Within HSE06, ordered Ga$_{0.875}$Al$_{0.125}$P in F$\bar{4}$3m, #216 is found to have a computed bandgap of 2.25 eV. Within r²SCAN+rVV10, SrCaMgP$_{2}$ in Cmc2$_{1}$, #36 is found to have a computed bandgap of 1.41 eV. Within HSE06, Li$_{8}$LaMg$_{48}$Sc$_{7}$O$_{64}$ in I4/mmm, #139 is found to have a computed bandgap of 6.20 eV. Within r²SCAN+rVV10, NbCoSn in F-43m is found to have a computed bandgap of 1.17 eV. Cu$_{3}$SiO$_{4}$ in I$\bar{4}$2m, #121 was studied in r²SCAN+U, where its computed bandgap equals 0.36 eV. Within r²SCANh, CuGeAsTe in R3m, #160 is found to have a computed bandgap of 0.00 eV. Within r2SCAN, Zr$_{4}$GeC$_{2}$ in Cmcm, #63 is found to have a computed bandgap of 0.00 eV. Ag16PbMg7Ge8O32 in I-4 was studied in HSE06, where its computed bandgap equals 1.57 eV. Within HSE06, Ge$_{2}$Ta$_{2}$O$_{7}$ in Cmc2$_{1}$, #36 is found to have a computed bandgap of 3.06 eV. shimazakiite-4O (dicalcium diborate) was studied in HSE06, where its computed bandgap equals 6.55 eV. Within PBEsol, Ta$_{8}$W in I4/mmm, #139 is found to have a computed bandgap of 0.00 eV. BiSbSe$_{3}$ in R3m, #160 was studied in HSE06+D3, where its computed bandgap equals 0.30 eV. Within HSE06, La$_{3}$Cu$_{3}$Bi$_{4}$ in I$\bar{4}$3d, #220 is found to have a computed bandgap of 0.53 eV. Ra$_{3}$Zr$_{2}$O$_{7}$ in I4/mmm, #139 was studied in HSE06, where its computed bandgap equals 4.69 eV. Lu16Cu15NbO48 in P-1 was studied in r²SCAN+U, where its computed bandgap equals 0.16 eV. Within an optimally tuned hybrid with spin-orbit coupling, gallium(II) oxide in Imm2, #44 is found to have a computed bandgap of 3.95 eV. Ag2GeSeS2 in Cmc21 was studied in r²SCANh, where its computed bandgap equals 1.47 eV. calcium tellurite in P2$_{1}$, #4 was studied in HSE06, where its computed bandgap equals 4.13 eV. Within r2SCAN, TaFe7Co24 in Pm-3m is found to have a computed bandgap of 0.00 eV. Ba2HfS4 in I4/mmm was studied in HSE06, where its computed bandgap equals 1.64 eV. Within r2SCAN, InMo$_{4}$O$_{6}$ in P4/mbm, #127 is found to have a computed bandgap of 0.00 eV. Within DD-r²SCANH, C4P2F12 in P21/c is found to have a computed bandgap of 7.81 eV. Within r²SCAN+U, Mn2GaTaO6 in R3 is found to have a computed bandgap of 3.07 eV. Within HSE06, Ba2ZnTeO6 in C2/m is found to have a computed bandgap of 3.95 eV. As measured, Ba2ZnTeO6 (12-layer polytype, R-3m) has a band gap of 3.52 eV (powder, UV-visible absorption). olivine-type Mg$_{2}$SnS$_{4}$ was studied in HSE06, where its computed bandgap equals 3.24 eV. Experimentally, Mg2SnS4 (Pnma) has a band gap of 2.05 eV (orthorhombic, approximate). Al$_{2}$SiTe in C2/m, #12 was studied in HSE06, where its computed bandgap equals 0.65 eV. Within HSE06, bixbyite divanadium trioxide is found to have a computed bandgap of 2.22 eV. When V2O3 (phase not stated) is measured, the band gap is 0.66 eV (low-temperature insulating phase). Within HSE06, ordered Hf$_{0.875}$Zr$_{0.125}$O$_{2}$ in I$\bar{4}$m2, #119 is found to have a computed bandgap of 6.23 eV. RbCrF$_{4}$ in Pbcm, #57 was studied in r²SCAN+U, where its computed bandgap equals 3.17 eV. AgCd$_{8}$Zn$_{7}$Sn$_{16}$Sb$_{32}$ in P$\bar{4}$, #81 was studied in r²SCAN+rVV10, where its computed bandgap equals 0.00 eV. Within HSE06, Sr$_{2}$LaTa$_{3}$O$_{11}$ in Immm, #71 is found to have a computed bandgap of 4.58 eV. AgGa$_{24}$B$_{7}$N$_{32}$ in P1, #1 was studied in HSE06, where its computed bandgap equals 0.64 eV.